DFT-PBEsol run on TaZrC2 (P4/mmm) finished: lattice constant a = 3.221 Å, lattice constant c = 4.529 Å, density = 10.47 g/cm³, mean distance to the nearest neighbour = 2.265 Å
DFT-PBEsol run on HfSi2O6 (C222), pressurized to 3 GPa finished: lattice constant a = 5.142 Å, lattice constant b = 9.701 Å, density = 3.703 g/cm³, mean distance to the nearest neighbour = 1.647 Å
PBE+D3(BJ) run on SnZrS4 (P2/m), pressurized to 1.5 GPa finished: lattice constant a = 5.567 Å, lattice constant b = 3.617 Å, lattice constant c = 6.353 Å, density = 4.392 g/cm³, mean distance to the nearest neighbour = 2.545 Å, shortest distance from Zr to its first shell of neighbours = 2.544 Å
DFT-PBEsol run on Ti3AlC (Pm-3m), at 4 GPa finished: lattice constant a = 4.109 Å, density = 4.371 g/cm³, mean distance to the nearest neighbour = 2.225 Å, shortest distance from C to its first shell of neighbours = 2.054 Å, longest distance from C to its first shell of neighbours = 2.054 Å, change in volume = -2.320 %; vs observed: Ti3AlC (perovskite, Pm-3m) at ambient pressure: a = 4.16 Å
DFT-PBE run on Co2LaGeSi (I4mm), (110) plane strained biaxially by -2.25% finished: lattice constant a = 4.014 Å, lattice constant c = 10.11 Å, density = 7.297 g/cm³, mean distance to the nearest neighbour = 2.454 Å, shortest distance from Ge to its first shell of neighbours = 2.359 Å, longest distance from Ge to its first shell of neighbours = 2.359 Å
PBE+D3(BJ) run on ZrTiBr3Cl3 (P31m), +1% biaxial strain in the (0001) plane finished: lattice constant a = 6.577 Å, lattice constant c = 5.958 Å, density = 3.609 g/cm³, mean distance to the nearest neighbour = 2.511 Å, shortest distance from Zr to its first shell of neighbours = 2.513 Å, longest distance from Zr to its first shell of neighbours = 3.020 Å
DFT-PBE run on Al4As3Sb (Cm), (010) plane strained biaxially by -0.5% finished: lattice constant a = 13.66 Å, lattice constant b = 4.156 Å, lattice constant c = 7.137 Å, density = 3.782 g/cm³, mean distance to the nearest neighbour = 2.496 Å, shortest distance from As to its first shell of neighbours = 2.456 Å
DFT-PBE run on MoWN2 (P-3m1) finished: lattice constant a = 2.856 Å, lattice constant c = 5.754 Å, density = 12.57 g/cm³, mean distance to the nearest neighbour = 2.186 Å, shortest distance from Mo to its first shell of neighbours = 2.194 Å, longest distance from Mo to its first shell of neighbours = 2.194 Å
DFT-PBE run on SrRuO3 (I4/mcm), -1.6% biaxial strain in the (001) plane finished: lattice constant a = 5.473 Å, lattice constant c = 8.145 Å, density = 6.444 g/cm³, mean distance to the nearest neighbour = 2.103 Å, shortest distance from O to its first shell of neighbours = 1.975 Å, longest distance from O to its first shell of neighbours = 2.036 Å; vs observed: unstrained SrRuO3 (orthorhombic, Pnma): density = 6.484 g/cm³
DFT-PBE run on B5AlN6 (R3), under uniaxial strain of +2% in the [0001] direction finished: lattice constant a = 4.603 Å, lattice constant c = 13.31 Å, density = 3.368 g/cm³, mean distance to the nearest neighbour = 1.598 Å, shortest distance from Al to its first shell of neighbours = 1.815 Å, longest distance from Al to its first shell of neighbours = 1.825 Å
DFT-PBEsol run on RhCuAl4 (I422), -1% uniaxial strain along [001] (remark: doubtful: the run may have ended in a false, metastable or unconverged electronic or spin state) finished: lattice constant a = 6.014 Å, density = 5.099 g/cm³, mean distance to the nearest neighbour = 2.536 Å, shortest distance from Al to its first shell of neighbours = 2.569 Å, longest distance from Al to its first shell of neighbours = 3.185 Å, mean transverse strain = 0.264 %
DFT-PBE run on GaBNP (P3m1), pressurized to 10 GPa finished: lattice constant a = 3.145 Å, lattice constant c = 5.303 Å, density = 4.589 g/cm³, mean distance to the nearest neighbour = 1.758 Å, shortest distance from B to its first shell of neighbours = 1.566 Å, longest distance from B to its first shell of neighbours = 1.566 Å
DFT-PBEsol run on MgLa2BiO6 (R-3) finished: lattice constant a = 5.900 Å, lattice constant c = 13.94 Å, density = 7.194 g/cm³, mean distance to the nearest neighbour = 2.148 Å, shortest distance from La to its first shell of neighbours = 2.346 Å, longest distance from La to its first shell of neighbours = 2.346 Å
rev-vdW-DF2 run on PtAsF (P3m1), pressurized to 2 GPa finished: lattice constant a = 3.433 Å, lattice constant c = 4.763 Å, density = 9.869 g/cm³, mean distance to the nearest neighbour = 2.407 Å
DFT-PBEsol run on PtCu4Co3 (P3m1), (0001) plane strained biaxially by +1.6% finished: lattice constant a = 2.595 Å, lattice constant c = 16.36 Å, density = 10.90 g/cm³, mean distance to the nearest neighbour = 2.485 Å, shortest distance from Co to its first shell of neighbours = 2.377 Å, longest distance from Co to its first shell of neighbours = 2.595 Å
DFT-PBE run on SiGe (P3m1), under uniaxial strain of -1% in the [1-100] direction finished: lattice constant a = 3.935 Å, lattice constant c = 13.00 Å, density = 3.814 g/cm³, mean distance to the nearest neighbour = 2.401 Å, shortest distance from Si to its first shell of neighbours = 2.357 Å, longest distance from Si to its first shell of neighbours = 2.444 Å
DFT-PBEsol run on HgCdSSe (R3m), pressurized to 2 GPa finished: lattice constant a = 4.188 Å, lattice constant c = 20.53 Å, density = 6.774 g/cm³, mean distance to the nearest neighbour = 2.542 Å, shortest distance from Hg to its first shell of neighbours = 2.517 Å, longest distance from Hg to its first shell of neighbours = 2.610 Å
DFT-r2SCAN run on delafossite CuYO2 (R-3m), pressurized to 1.5 GPa finished: lattice constant a = 3.513 Å, lattice constant c = 17.03 Å, density = 5.049 g/cm³, mean distance to the nearest neighbour = 1.927 Å, mean distance from the Y site to its 6 nearest neighbours = 2.273 Å; vs observed: CuYO2 (delafossite, R-3m) at ambient pressure: a = 3.533, c = 17.136 Å
PBE+U run on Ni3Ba2NaO6 (Fmmm) finished: lattice constant a = 8.338 Å, lattice constant b = 11.29 Å, lattice constant c = 14.54 Å; vs observed: a = 8.31, b = 11.22, c = 14.397 Å (diffraction, on the paper's own axes)
DFT (LDA) run on nickel disilicide (Fm-3m) finished: lattice constant a = 5.355 Å, density = 4.968 g/cm³, mean distance to the nearest neighbour = 2.319 Å; vs observed: a = 5.406 Å (cubic Fm-3m, diffraction), density = 4.859 g/cm³ (C1, X-ray)
PBE+U run on praseodymium orthovanadate (I41/amd) finished: lattice constant a = 7.484 Å, lattice constant c = 6.537 Å; vs observed: a = 7.364, c = 6.466 Å (zircon, 300 K, neutron powder diffraction)
DFT-r2SCAN run on SnCsClIBr (P4/mmm) finished: lattice constant a = 6.095 Å, lattice constant c = 22.13 Å, density = 3.990 g/cm³, mean distance to the nearest neighbour = 3.128 Å, shortest distance from Sn to its first shell of neighbours = 2.721 Å, longest distance from Sn to its first shell of neighbours = 3.048 Å
DFT-PBEsol run on spinel zinc gallate (Fd-3m) finished: lattice constant a = 8.352 Å, density = 6.130 g/cm³, mean distance to the nearest neighbour = 1.980 Å; vs observed: a = 8.34 Å (H1_1 (spinel type), diffraction), density = 6.1544 g/cm³
PBE+D3(BJ) run on Mo3WS8 (Imm2), (010) plane strained biaxially by -1% finished: lattice constant a = 3.118 Å, lattice constant b = 24.25 Å, lattice constant c = 5.401 Å, density = 5.921 g/cm³, mean distance to the nearest neighbour = 2.394 Å, shortest distance from S to its first shell of neighbours = 2.392 Å